{"compound": "ZnRu₇Si₈", "space_group": "Fd3̄m", "system": "two widely spaced dopants", "method": "r2SCAN", "average DOS within approximately ±0.4 eV of the Fermi level [states/eV per atom]": 0.220, "pair association energy (negative favors association) [eV]": -0.111}
{"compound": "(112̄0) ScSH surface", "space_group": "P6̄m2", "system": "d_slab = 6.9 Å", "method": "WC", "electron affinity (EA) [eV]": 3.68}
{"compound": "NaRuO3", "space_group": "C2/m", "method": "r2SCAN", "average volume per atom [Å3/atom]": 11.8}
{"compound": "(100) Ba₂ScO₄ surface", "space_group": "I4/mmm", "system": "d_slab = 10.3 Å", "method": "MACE-MPA-0 (machine-learned potential)", "surface energy σ [J/m²]": 0.64}
{"compound": "YAgAl4Ge2", "space_group": "R-3m", "system": "(11-20) surface, 6.3 Å film", "method": "PBEsol", "computed VBM–CBM gap [eV]": 0.00}
{"compound": "(100) CaCu₂As₂ surface", "space_group": "P4/nmm", "system": "d_slab = 8.2 Å", "method": "HSEsol", "computed VBM–CBM gap [eV]": 0.00}
{"compound": "SrZnO2", "space_group": "P3121", "system": "(10-10) surface, 16.3 Å film", "observed": "SrZnO2 (Pnma): band gap = 3.95 eV (nanostructure, optical absorption edge)", "method": "HISS", "computed minimum direct energy gap [eV]": 4.221}
{"compound": "Ti2Ni2GeSi", "space_group": "Pmc21", "method": "PBEsol", "elastic Debye temperature θD [K]": 552.3}